DFT results

## PS₂SeTl (110) (Immm, #71)
the study of adsorption in HSE06 (starting from r²SCAN+rVV10's structures) results
E_ads of CO (HSE06): -0.03 eV

## Ta3C (R-3m)
r2SCAN results
formation energy per atom: -0.43 eV atom⁻¹

## Cu3Ta4O12 (C2/m)
r2SCAN results
atomic volume: 14.5 A^3/atom

## HI₂Na₃ (C2/c, #15)
r²SCAN+rVV10 results
B_0: 18 GPa

## LiO₇P₂Ti (P2₁, #4)
r²SCAN+U results
remark: the magnetic order is undecided
net magnetic moment μ: 0.09 μB per atom

## Au₇F₄₈PbSb₇Tc (P1, #1)
r²SCAN+rVV10 results
theoretical density: 5.98 g/cm^3
E_coh per atom: 3.58 eV atom⁻¹

## cadmium tantalum oxide (CdTa₂O₆) (P4₂/mnm, #136)
r2SCAN results
theoretical density: 8.48 g/cm^3
energy above the convex hull of competing phases: 21 meV atom⁻¹
E_coh per atom: 6.51 eV atom⁻¹

## tungsten manganese boride (W₂MnB₄) (Immm, #71)
r2SCAN results
net magnetic moment μ: 0.00 μB per atom

## Mg3ZnSc8Se16 (R3m)
r²SCAN+rVV10 results
E_b (hydrogenic donor): 29.7 meV
effective Bohr radius of a hydrogenic donor: 16.3 Å
static permittivity ε_s in the screened Coulomb potential of a point charge: 14.8

## Ru₂ZrSn intermetallic (Fm3̄m, #225)
HSE06 results
computed band-gap energy: 0.48 eV

## Pt2ThO6 (P-31m), (10-11) surface
r2SCAN results
IP: 5.40 eV

## Ba₃O₁₆Rb₅Sb₃W (P1, #1), neutral O vacancy
r2SCAN results
change in total supercell magnetisation on introducing a vacancy: 0.00 μB

## barium hafnium nitride (BaHfN₂) (P4/nmm, #129)
HSE06 results
computed band-gap energy: 2.23 eV
experiment: band gap 2.17 eV (polycrystal, optical absorption edge)

## As₇Cu₄KO₃₂SSr₇ (Pm, #6)
r²SCAN+U results
B_0: 58 GPa

## radium molybdenum oxide (Ra₃Mo₂O₉) (Cm, #8)
r²SCAN+U results
atomic volume: 15.6 A^3/atom

## calcium aluminum oxide (CaAl₂O₄) (Pmmn, #59)
r²SCAN+U ΔSCF, scaled to measurement results
est. first 4f-to-5d transition energy of Ce(III) in absorption: 3.30 eV